Simulation summary

We ran r²SCAN on triclinic S8V9 (space group P1, #1) and found that its average DOS within approximately ±0.4 eV of the Fermi level is 0.580 states/eV per atom. When tetragonal Ni2Rh5 (space group I4/mmm, #139) (pressure: 8 GPa) is calculated with GGA-PBEsol (remark: doubtful), the net spin moment is 0.0 μ_B/atom. When trigonal Co7Ir2Ni (space group P3m1, #156) is calculated with PET-OMat-S (machine-learned potential), the compression modulus is 197 GPa. When Sc3TlO (space group Pm-3m) is calculated with WC, the average DOS within approximately ±0.2 eV of the Fermi level is 0.649 states/eV per atom. When monoclinic CaSe4W (space group P2/c, #13) is calculated with GGA-PBEsol, the ΔE_f is -0.7 eV/atom. When an atomically thin sheet of Pt3S2Se2Te2 is calculated with r²SCAN, the calculated E_g is 0.9 eV. When beta-Ti is calculated with r²SCAN+SOC, the atomic volume is 17 Å3/atom. When Ti (Im-3m) is measured, the volume is 17.68 Å³/atom (298 K, diffraction). We ran r²SCAN on orthorhombic Cr2N5Nb2V (space group Imm2, #44) and found that its net spin moment is 0.6 μ_B/atom.